First-principles data

r2SCAN with independent particles and r2SCAN's gap, at long wavelengths run on Ag2PdCl6 (space group P-31m, no. 162), gap: own, wavelength: 1100, thickness: 500 finished: index of refraction n(λ → ∞) at the independent-particle level = 4.10, long-wavelength birefringence in the independent-particle approximation = 0.253
DFT-PBE run on Li6BN3 (space group R-3c, no. 167) finished: calculated band gap = 2.4 eV
DFT-PBE run on yttrium difluoride (space group Fm-3m, no. 225) finished: volume = 15 Å³ per atom
PBEsol+DMFT at 600 K, paramagnetic run on Rb2FeI4 (space group P-1, no. 2), double counting: following, kelvin: 600 finished: paramagnetic bandgap Eg calculated with DMFT = 2.5 eV, maximum persistent local magnetic moment along one axis in the paramagnetic state (DMFT) = 3.9 Bohr magnetons, maximum root-mean-square z component of the instantaneous local moment in DMFT = 3.88 Bohr magnetons
DFT (r2SCAN) run on WIr2B3 (space group R32, no. 155) finished: compression modulus = 329 GPa
PBEsol+DMFT at 600 K with a fixed double counting run on V2Cr2AlC3 MAX phase, double counting: fixed, kelvin: 600 finished: spectral weight on magnetic ions normalised to the total at the poorer edge of the DMFT energy gap, assigned 0 if there is no gap or a broad band sets it = 0.0 %
DFT (r2SCAN) run on RbBaGdH6 (space group P-62m, no. 189) finished: volume = 16 Å³ per atom
r2SCAN+rVV10 run on LaAuO (space group P4/nmm, no. 129) finished: density ρ = 9.59 g cm⁻³, crystal binding energy relative to isolated atoms = 6.04 eV/atom
DFT (r2SCAN) run on Cs2Zn3TeS3 (space group Cc, no. 9) finished: high-frequency dielectric constant ε∞ (r2SCAN) = 4.71
DFT (r2SCAN) run on ZrFeSi (space group Pnma, no. 62), NM calculation finished: formation energy from the elements = -0.6 eV/atom
r2SCAN+U run on manganese pyroarsenate (space group P-31m, no. 162) finished: volume = 15 Å³ per atom [experiment: Mn2As2O7 (C2/m): volume 12.57 Å³/atom (295 K, diffraction)]
DFT (r2SCAN) run on LaAu2Al2 (space group I4/mmm, no. 139) finished: volume = 21 Å³ per atom
r2SCAN+rVV10 run on Sr2CoSbO6 (space group P-1, no. 2) finished: density ρ = 6.12 g cm⁻³, decomposition energy (negative if stable) = 19 meV atom⁻¹, crystal binding energy relative to isolated atoms = 5.18 eV/atom
r2SCAN+rVV10 run on tetragonal thallium perrhenate finished: density ρ = 7.18 g cm⁻³, crystal binding energy relative to isolated atoms = 5.28 eV/atom [experiment: TlReO4 (phase not stated): density 6.89 g/cm³]
r2SCAN+rVV10 run on Ba2SrInO (space group P4/mmm, no. 123) finished: volume = 31 Å³ per atom
DFT (r2SCAN) run on NaCd2 (space group I4/mmm, no. 139) finished: net spin moment = 0.0 μ_B/atom